Computed values

At the PBEsol level, Sr2IrCoSi2 (P-4m2) shows a unit-cell parameter a of 3.976 Å, a length of lattice vector c of 8.634 Å, a crystal density of 5.870 g/cm^3 and an average nearest-neighbor distance of 2.608 Å. According to r2SCAN, CaMgPd2Si2 (P-3m1, trigonal) has a unit-cell parameter a of 4.235 Å, a length of lattice vector c of 7.040 Å, a crystal density of 5.063 g/cm^3, an average nearest-neighbor distance of 2.626 Å, a min. Mg–1NN distance of 2.742 Å and a longest Mg bond length in the first coordination shell of 2.848 Å. According to HSE06+D3, C20H17ClN2O4 (P1, triclinic) (at 8 GPa) has a unit-cell parameter a of 4.962 Å, a unit cell dimension b of 8.660 Å, a length of lattice vector c of 8.684 Å, a crystal density of 1.917 g/cm^3, an average nearest-neighbor distance of 1.152 Å and a min. H–1NN distance of 1.023 Å. In the lab, C20H17ClN2O4 (P1) shows a = 5.711, b = 9.011, c = 9.451 Å (single crystal, 296 K, single-crystal X-ray diffraction, on the paper's own axes). According to r2SCAN, MnFeCo3Ni3 (Cccm, orthorhombic) (+2% isotropic strain within the (001) plane) has a unit-cell parameter a of 7.028 Å, a unit cell dimension b of 7.369 Å, a length of lattice vector c of 6.959 Å, a crystal density of 8.544 g/cm^3, an average nearest-neighbor distance of 2.471 Å and a min. Fe–1NN distance of 2.466 Å.